DFT results

## barium scandium iridium oxide Ba2ScIr2O2 (I4/mmm, No. 139)
r2SCAN results
magnetic moment: 0.0 μB per atom

## intermetallic Mg2Pt13Ag5 (C2/m, No. 12), (001) surface, slab: large
r2SCAN results
adsorption energy of H2O by r2SCAN: -0.37 eV
adsorption energy of NH3 by r2SCAN: -0.99 eV
adsorption energy of H2O less that of NH3 by r2SCAN: 0.61 eV

## rubidium zinc oxide Rb2Zn2O3 (P2_1/c, No. 14), Li_Zn
r2SCAN, against HSE06's band edges results
defect's deepest level, from the nearer band edge: 1.19 eV
defect's acceptor level, above the valence-band top: 1.19 eV

## Y3BO6 (Pnma, No. 62)
HSE06 results
calculated band gap: 6.3 eV

## lutetium yttrium aluminum oxide LuYAl2O6 (Ibca, No. 73)
r2SCAN results
volume: 11 Å³ per atom

## intermetallic Sr7RuBi2 (Cmc2_1, No. 36)
r2SCAN+rVV10 results
remark: the magnetic order is undecided
largest atomic moment: 0.08 μB
magnetisation: 0.00 T
size of the spin polarisation at Fermi level: 1 %

## cesium barium vanadium oxide CsBaVO4 (Pnma, No. 62)
r2SCAN results
density: 4.97 g/cm³
energy above competing phases: -16 meV/atom
cohesive energy: 5.54 eV/atom

## magnesium antimonide Mg19Sb13 (P2/m, No. 10)
r2SCAN+rVV10 results
mean surface energy of the equilibrium shape: 0.28 J/m²
share of the equilibrium shape on its main form of face: 56 %
sphericity of the equilibrium shape: 0.76
formation energy of a 5 nm particle: -0.283 eV per atom

## Bi8As8O23 (P1, No. 1), neutral V_Bi, Bi-rich
r2SCAN+rVV10 results
formation energy: 1.9 eV

## mercury beryllium telluride HgBe3Te4 (I-42m, No. 121), (103) surface
r2SCAN results
surface energy: 0.5 J/m²

## sodium niobium nitride NaNbN2 (R3, No. 146)
r2SCAN results
volume: 19 Å³ per atom

## holmium scandium ruthenium silicide Ho2ScRu2Si3 (Cmcm, No. 63)
PBEsol results
formation energy: -0.9 eV per atom

## KSc5As4Te2 (P-3m1)
r2SCAN results
shear modulus: 40 GPa
Young's modulus: 99 GPa

## aluminum tin telluride Al4SnTe4 (I-4, No. 82)
r2SCAN+rVV10 results
bulk modulus: 35 GPa

## nickel tin phosphide Ni8SnP24 (Pm-3, No. 200)
r2SCAN results
bulk modulus: 125 GPa

## BaSrYAlO5 (Ima2)
an estimate of Ce³⁺'s light (PBEsol ΔSCF and a learned potential's force constants, scaled to measurement) results
estimated energy of Ce³⁺'s 5d-4f emission: 2.55 eV